Simulation summary

When the (110) surface of orthorhombic AgCu₃O₂ (Cmce, orthorhombic) (4.4 Å film) is calculated with DFT (PBEsol) (remark: doubtful: the cells may differ in a second way, such as a distortion that only some of them made, so their differences needn't come from the stated change), the mean nearest-neighbour distance is 1.904 angstrom, the extent of the slab's atomic coordinates along the surface normal is 4.344 angstrom and the smallest interatomic separation is 1.799 angstrom. When trigonal ordered In₀.₃₇₅Ga₀.₆₂₅N (P3m1, trigonal) is calculated with DFT-LDA (remark: doubtful: it includes the strain energy of another functional's geometry), the E_f is -0.66 eV per atom. When N substituting for O (4-fold site) in Ca4Al6O13 (I-43m) (1 in 26) is calculated with vdW-DF (remark: doubtful), the total spin magnetic moment of the cell is 1 μ_B. When zinc-blende mercury telluride is calculated with DFT (PBEsol), the cell volume per atom is 34.5 Å³/atom. In the lab, it shows a volume of 34.01 Å³/atom (diffraction). We ran PET-OMAD-S+D3(BJ) (machine-learned potential) on monoclinic Na₂Li₂InVO₆ (Cm, monoclinic) and found that its Debye temperature from elastic constants is 277.2 K. When Zn incorporated on the Si sublattice (Zn_{Si}) (next to 4 Co) in trigonal Co₂NiSi₆ (P3̄m1, trigonal) (1 in 24) is calculated with optB88-vdW (remark: doubtful: it includes the strain energy of another functional's geometry), the substitution energy E_sub is 0.75 eV. When a neutral Co monovacancy (V_{Co}) in orthorhombic CoPt₂NiAl₄ (Amm2, orthorhombic) (under +1.5% of biaxial strain in the (001) plane (on the ordered crystal's own axes), 32-atom cell) is calculated with r2SCAN meta-GGA, the average DOS within approximately ±0.4 eV of the Fermi level is 0.343 states/eV per atom, the spin polarization near the Fermi level is -9.88 %, the total spin magnetic moment of the cell is 4.168 μ_B and the largest on-site spin moment is 1.387 μ_B. When the (010) surface of monoclinic ordered PtGe₀.₅Si₀.₅ (P2₁/m, monoclinic) (7.4 Å film) is calculated with DFT (PBE), the γ_surf is 1.22 J/m².